DFT results

Within SevenNet-l3i5 (machine-learned potential), LaTi2BiO6 (R32) (+0.8% biaxial strain in the (0001) plane) is found to have a mean atomic volume of 12.5 Å^3/atom.
wurtzite GaAs (P63mc) was studied in PBE, where its bulk modulus B0 equals 61 GPa. In the lab, GaAs (F-43m) shows a bulk modulus of 74.8 GPa.
W2SSe3 (P-3m1) was studied in GFN1-xTB (tight binding), where its mean atomic volume equals 18.3 Å^3/atom.
RhCo (P3m1) (under biaxial strain of +1.2% in the (0001) plane) was studied in rSCAN, where its DOS within ~0.2 eV of EF equals 1.137 states/eV per atom, its average Fermi velocity equals 3.221 10⁵ m/s, its spin polarization around the Fermi energy equals -21.41 % and its largest atomic spin magnetic moment equals 2.047 Bohr magnetons.